Calculated properties

## C3Se8 (P-1), at 2 GPa
r2SCAN+D3(BJ) results
unit cell dimension a: 4.258 angstrom
unit-cell edge length b: 9.551 angstrom
c-axis lattice parameter: 12.01 angstrom
crystal density: 4.704 g/cm3
mean distance to the closest neighbouring atom: 1.902 angstrom
shortest C nearest-neighbour distance: 1.352 angstrom

## Al6Co5Mn (Cmmm)
GGA-PBEsol results
unit cell dimension a: 3.991 angstrom
unit-cell edge length b: 12.00 angstrom
c-axis lattice parameter: 5.721 angstrom
crystal density: 6.201 g/cm3
mean distance to the closest neighbouring atom: 2.442 angstrom

## Al9In3N2 (P-3m1)
r2SCAN meta-GGA results
unit cell dimension a: 6.097 angstrom
c-axis lattice parameter: 7.541 angstrom
crystal density: 4.208 g/cm3
mean distance to the closest neighbouring atom: 2.431 angstrom

## SnGeSTe (Pm), +1.5% uniaxial strain along [010]
r2SCAN+rVV10 results
unit cell dimension a: 4.638 angstrom
unit-cell edge length b: 4.085 angstrom
c-axis lattice parameter: 11.24 angstrom
crystal density: 5.473 g/cm3
mean distance to the closest neighbouring atom: 2.633 angstrom
shortest Te nearest-neighbour distance: 2.739 angstrom

## AlGaPd2Sr (I-4m2)
r2SCAN meta-GGA results
unit cell dimension a: 4.254 angstrom
c-axis lattice parameter: 11.16 angstrom
crystal density: 6.533 g/cm3
mean distance to the closest neighbouring atom: 2.692 angstrom

## Cs2HgS4Sn (C2)
r2SCAN meta-GGA results
unit cell dimension a: 10.71 angstrom
unit-cell edge length b: 8.826 angstrom
c-axis lattice parameter: 7.467 angstrom
crystal density: 4.501 g/cm3
mean distance to the closest neighbouring atom: 2.662 angstrom
angle β between the conventional lattice vectors a and c: 131.8 deg

## PbS2Sn (Amm2), ε_biax = -1% in the (001) plane
r2SCAN+rVV10 results
unit cell dimension a: 4.105 angstrom
unit-cell edge length b: 4.060 angstrom
c-axis lattice parameter: 11.71 angstrom
crystal density: 6.637 g/cm3
mean distance to the closest neighbouring atom: 2.645 angstrom
shortest S nearest-neighbour distance: 2.526 angstrom
experimental value: unstrained PbS2Sn (teallite, Pnma): density 6.48 g/cm³ (from X-ray cell)

## AgCuGa3Ni3 (Pmm2), ε_biax = +1.5% in the (100) plane
r2SCAN meta-GGA results
unit cell dimension a: 2.694 angstrom
unit-cell edge length b: 7.473 angstrom
c-axis lattice parameter: 5.241 angstrom
crystal density: 8.760 g/cm3
mean distance to the closest neighbouring atom: 2.469 angstrom
shortest Ga nearest-neighbour distance: 2.439 angstrom

## Al4CoNb4Pt3 (Pm), ε_[010] = -2.4%, uniaxial
r2SCAN meta-GGA results
unit cell dimension a: 6.649 angstrom
unit-cell edge length b: 3.678 angstrom
c-axis lattice parameter: 7.561 angstrom
crystal density: 10.09 g/cm3
mean distance to the closest neighbouring atom: 2.508 angstrom
shortest Pt nearest-neighbour distance: 2.403 angstrom

## InMn5 (Cmmm), ε_[010] = -2%, uniaxial
GGA-PBEsol results
unit cell dimension a: 3.861 angstrom
unit-cell edge length b: 9.877 angstrom
c-axis lattice parameter: 3.850 angstrom
crystal density: 8.811 g/cm3
mean distance to the closest neighbouring atom: 2.411 angstrom
shortest Mn nearest-neighbour distance: 2.279 angstrom

## BaO6SrZr2 (Imm2), ε_[100] = -1%, uniaxial
r2SCAN meta-GGA results
unit cell dimension a: 5.834 angstrom
unit-cell edge length b: 8.304 angstrom
c-axis lattice parameter: 5.925 angstrom
crystal density: 5.824 g/cm3
mean distance to the closest neighbouring atom: 2.201 angstrom
shortest O nearest-neighbour distance: 2.088 angstrom

## AlGeP (P3m1)
r2SCAN meta-GGA results
unit cell dimension a: 3.917 angstrom
c-axis lattice parameter: 9.633 angstrom
crystal density: 3.388 g/cm3
mean distance to the closest neighbouring atom: 2.378 angstrom

## Cd2SnTe5Zn2 (Cm)
GGA-PBEsol results
unit cell dimension a: 7.918 angstrom
unit-cell edge length b: 22.73 angstrom
c-axis lattice parameter: 4.438 angstrom
crystal density: 5.583 g/cm3
mean distance to the closest neighbouring atom: 2.709 angstrom

## In5Ni (I4/mcm), ε_biax = +0.75% in the (001) plane
r2SCAN meta-GGA results
unit cell dimension a: 7.074 angstrom
c-axis lattice parameter: 10.75 angstrom
crystal density: 7.812 g/cm3
mean distance to the closest neighbouring atom: 2.836 angstrom
shortest Ni nearest-neighbour distance: 2.688 angstrom
maximum distance from Ni to its first-shell neighbors: 2.910 angstrom

## L12 Pt3Sn (Pm-3m), +1% uniaxial strain along [111]
r2SCAN meta-GGA results
unit cell dimension a: 4.030 angstrom
crystal density: 17.87 g/cm3
mean distance to the closest neighbouring atom: 2.837 angstrom
shortest Pt nearest-neighbour distance: 2.837 angstrom
maximum distance from Pt to its first-shell neighbors: 2.862 angstrom
average transverse strain: -0.342 %
experimental value: unstrained Pt3Sn (L1_2, Pm-3m): a = 4.01 Å (298 K)

## PtSi2O4 (P21/c)
r2SCAN+rVV10 results
unit cell dimension a: 4.672 angstrom
unit-cell edge length b: 5.682 angstrom
c-axis lattice parameter: 6.216 angstrom
crystal density: 7.126 g/cm3
mean distance to the closest neighbouring atom: 1.797 angstrom
angle β between the conventional lattice vectors a and c: 117.1 deg

## TaRu2In (Fm-3m)
r2SCAN meta-GGA results
unit cell dimension a: 6.329 angstrom
crystal density: 13.04 g/cm3
mean distance to the closest neighbouring atom: 2.741 angstrom
shortest Ru nearest-neighbour distance: 2.741 angstrom
maximum distance from Ru to its first-shell neighbors: 2.741 angstrom

## CoNi2PdSi4 (Pm), ε_biax = -3% in the (001) plane
r2SCAN meta-GGA results
unit cell dimension a: 5.132 angstrom
unit-cell edge length b: 3.162 angstrom
c-axis lattice parameter: 5.971 angstrom
crystal density: 6.772 g/cm3
mean distance to the closest neighbouring atom: 2.274 angstrom
shortest Si nearest-neighbour distance: 2.212 angstrom

## AgCu2Sn4 (R-3m)
r2SCAN meta-GGA results
unit cell dimension a: 4.368 angstrom
c-axis lattice parameter: 27.14 angstrom
crystal density: 7.885 g/cm3
mean distance to the closest neighbouring atom: 2.712 angstrom

## C14H24N2NiO15P4 (C2/c), at 4 GPa
rVV10 results
unit cell dimension a: 18.51 angstrom
unit-cell edge length b: 17.23 angstrom
c-axis lattice parameter: 6.795 angstrom
crystal density: 2.136 g/cm3
mean distance to the closest neighbouring atom: 1.179 angstrom
shortest O nearest-neighbour distance: 0.995 angstrom

## AlIn7Sb8 (Amm2), ε_[010] = -1%, uniaxial
HSE06 hybrid DFT results
unit cell dimension a: 9.196 angstrom
unit-cell edge length b: 9.102 angstrom
c-axis lattice parameter: 13.04 angstrom
crystal density: 5.493 g/cm3
mean distance to the closest neighbouring atom: 2.775 angstrom
shortest In nearest-neighbour distance: 2.808 angstrom

## alpha-PbO2-type O2Sn, ε_[001] = -1.2%, uniaxial
HSE06 hybrid DFT results
unit cell dimension a: 4.757 angstrom
unit-cell edge length b: 5.750 angstrom
c-axis lattice parameter: 5.169 angstrom
crystal density: 7.081 g/cm3
mean distance to the closest neighbouring atom: 2.029 angstrom
shortest Sn nearest-neighbour distance: 2.029 angstrom
experimental value: O2Sn (Pbcn): a = 4.714, b = 5.727, c = 5.214 Å (powder, X-ray diffraction, on the paper's own axes); unstrained O2Sn (tetragonal, P42/mnm): density 7 g/cm³

## MgGeF6 (P-31c)
r2SCAN meta-GGA results
unit cell dimension a: 4.816 angstrom
c-axis lattice parameter: 8.959 angstrom
crystal density: 3.893 g/cm3
mean distance to the closest neighbouring atom: 1.829 angstrom

## In3BiTe2 (I4/mmm)
r2SCAN meta-GGA results
unit cell dimension a: 4.425 angstrom
c-axis lattice parameter: 18.64 angstrom
crystal density: 7.359 g/cm3
mean distance to the closest neighbouring atom: 3.061 angstrom